Calculated properties

When tetragonal SrPdF4 (#140) is calculated with MACE-MPA-0 (machine-learned potential), the average volume per atom is 16 Å³/atom.

Experiment gives Zr (P63/mmc) a volume of 23.28 Å³/atom (diffraction). We ran revTPSS on α-Zr and found that its average volume per atom is 23 Å³/atom.

When Al6N5As (Cm) is calculated with GGA-PBEsol, the density of states N(E) averaged over approximately E_F ± 0.4 eV is 0.024 states/eV per atom.

We ran MACE-MPA-0 (machine-learned potential) on BaAuInAs2 (P3m1) (-3% uniaxial strain along [0001]) and found that its average volume per atom is 28 Å³/atom.

As measured, unstrained SrF2 (Fm-3m) has a volume of 16.26 Å³/atom (diffraction). We ran PBE+D3(BJ)+SOC on strontiofluorite (SrF2) (-1% biaxial strain in the (110) plane) and found that its average volume per atom is 16 Å³/atom.

We ran r²SCAN on trigonal ScCu2GaO4 (#164) (at 3 GPa) and found that its average volume per atom is 12 Å³/atom.

We ran GGA-PBEsol on monoclinic InGaAl2N4 (#6) (+1.2% biaxial strain in the (010) plane) and found that its average volume per atom is 12 Å³/atom.

When unstrained C (P63/mmc) is measured, the volume is 5.56 Å³/atom (diffraction). We ran SCC-DFTB (tight binding) on lonsdaleite (C) (+2% biaxial strain in the (0001) plane) and found that its average volume per atom is 6 Å³/atom.